Computed values

Crystal & Symmetry & System & Functional & Remark & Result & lab value \\
\hline
CdI2-type CoBr2 & - & - & r²SCAN+D4 & - & elastic constant C33 23.1 GPa; elastic constant C44 5.7 GPa; elastic constant C66 22.6 GPa & - \\
γ-Si3N4 & Fd-3m & - & optB86b-vdW & - & cell parameter a 7.775 angstrom & a = 7.735 Å (cubic spinel (c-Si3N4), 300 K, synchrotron x-ray powder diffraction) \\
BaTe4O9 & C2/c & - & PBE0 & - & E_f -1.3 eV/atom & - \\
geversite (PtSb2) & - & - & r2SCAN & - & E_coh 4.12 eV/atom & - \\
Nb3Au & Pm-3n & - & OFR2 & - & cell parameter a 5.197 angstrom & a = 5.205 Å (A15) \\
LiFePO4 & Pnma & - & r²SCAN+D4 & - & cell parameter a 10.244 angstrom; b-axis lattice constant 5.973 angstrom; c-axis length 4.656 angstrom & a = 10.33, b = 6.006, c = 4.69 Å (olivine, single crystal, 300 K, Pnma setting, powder XRD, on the paper's own axes) \\
spinel ZnCr2Se4 & - & on the r2SCAN structure & HSE06 & - & theoretical bandgap energy 1.2 eV & optical gap = 1.28 eV (spinel, optical measurement) \\
CsCdAuS2 & Cmme & on the r2SCAN+rVV10 structure & G0W0 and the Bethe-Salpeter equation, for the lowest exciton, which may be dark or indirect & estimated for the indirect exciton, with the direct one at 3.61 eV & theoretical opt. band gap 3.35 eV & CsCdAuS2 (orthorhombic): band gap = 3.06 eV \\
Mn2Al3Si3O11(OH)3 & P21/m & - & HSEsol & - & compression modulus 150 GPa & - \\
Ti2AlC MAX phase & P63/mmc & - & r2SCAN & - & E_coh 5.94 eV/atom & - \\
hcp Tc & P63/mmc & - & r²SCAN+rVV10 & - & compression modulus 327 GPa & bulk modulus = 281 GPa (hcp, polycrystal, 298 K) \\
Tl3AsSe3 & R3m & - & MS2 & - & mean atomic volume 29 Å3/atom & volume = 28.50 Å³/atom (diffraction) \\
rutile ZnF2 & P42/mnm & - & optB88-vdW & - & aggregate shear modulus 33.8 GPa; E (polycrystalline average) 91.6 GPa; Poisson's ratio (polycrystalline average) 0.357; elastic constant C11 121 GPa; elastic constant C12 96.8 GPa; elastic constant C13 88.5 GPa & shear modulus = 39.4 GPa, Poisson's ratio = 0.341 (rutile, 298 K, Hill average of single-crystal constants, ultrasonic pulse), C11 = 125.5 GPa, C12 = 91.8 GPa, C13 = 83 GPa \\
YAl2 & Fd-3m & - & PBE+D3 & - & E_f -0.6 eV/atom & formation enthalpy = -151 kJ/mol, or -0.523 eV/atom (298 K) \\
Ir2S3 & Pbcn & - & PBE+D3 & - & cell parameter a 8.448 angstrom; b-axis lattice constant 6.009 angstrom; c-axis length 6.134 angstrom & - \\
La4Cu6MnS10 & P-1 & - & LAK & - & magnetization M 0.2 μB/atom & - \\